Simulation summary

- baddeleyite-type hafnium(IV) oxide(001) surface, thickness t = 7.9 Å: PBE electron affinity (EA) 2.88 eV [expt.: HfO2 (phase not stated): electron affinity = 2.5 eV]
- monoclinic gallium sesquioxide(100) surface, thickness t = 11.9 Å: PBEsol electron affinity (EA) 4.86 eV [expt.: electron affinity = 4 eV (single crystal, (100) face, photoemission spectroscopy)]
- wulfenite (PbMoO4) [I41/a], (001) surface, 6.2 Å film: r2SCAN+rVV10 electron affinity (EA) 3.94 eV
- orthorhombic stannous selenide [Pnma], atomically thin sheet, 2 monolayers: LDA electron affinity (EA) 3.81 eV [expt.: SnSe (orthorhombic (GeS-type, Pnma)): electron affinity = 4.03 eV ((100) face, photoemission plus optical absorption)]